First-principles data

compound  space group  case  method  remark  result  experimental value
hafnium titanium nitride (HfTi3N2)  Amm2  -  DFT-PBEsol  -  density of states within about 0.2 eV of the Fermi level 0.469 states/eV per atom  -
Ti-Zr-Zn compound TiZrZn2  P4/mmm  -  DFT-r2SCAN  -  energy of formation -0.28 eV per atom  -
cubic perovskite strontium germanate  -  P = 10 GPa  DFT-PBEsol  -  lowest optical phonon at the zone centre (negative if imaginary) 188.6 cm⁻¹; mean electronic relative permittivity 4.543; long-wavelength refractive index (mean over directions) 2.131; birefringence (extraordinary less ordinary index) 0.000  -
Rb2SBr4I2  C2/m  -  DFT-r2SCAN  -  static permittivity 10.3  -
Ni2Si  Pmmn  -  DFT-r2SCAN  -  density of states within about 0.2 eV of the Fermi level 0.384 states/eV per atom; Drude plasma energy (mean over directions) 4.298 eV; resistivity times mean free path, ρλ (mean over directions) 12.98 10⁻¹⁶ Ω m²  Ni2Si (Pnma): plasma energy 2.4 eV (optical)
sodium lithium selenide (NaLiSe)  R-3m  -  DFT-HSE06  -  density 2.919 g/cm³; mean distance to the nearest neighbour 2.648 Å; lattice constant a 4.353 Å; lattice constant c 22.65 Å; mean distance from the Li site to its first shell of neighbours 2.601 Å  -
half-Heusler TiPdGe  -  -  PBE0  -  calculated smallest direct gap 2.706 eV  -
SrSb2Sc2O7  R32  -  HSE06+BSE  -  binding energy of the lowest direct exciton 0.900 eV; energy of the lowest bright exciton 3.975 eV; refractive index at 589 nm with excitons 2.058  -
chromium lead sulfide (CrPbS2)  R-3m  -  DFT-HSE06  -  volume 22.0 Å³ per atom  -
PtGe (platinum monogermanide)  P4/nmm  -  DFT-r2SCAN  -  energy of formation -0.38 eV per atom  PtGe (Pnma): formation enthalpy -91 kJ/mol (by direct synthesis calorimetry)
Pd5Cd  Cmmm  -  PET-OMat-S (machine-learned potential)  without LO-TO splitting  top optical phonon 194 cm⁻¹  -
cadmium lanthanum oxide (CdLa3O)  Pm-3m  -1% axial strain in the [110] direction  PET-MAD-S 1.6 (machine-learned potential)  -  volume 25.5 Å³ per atom  -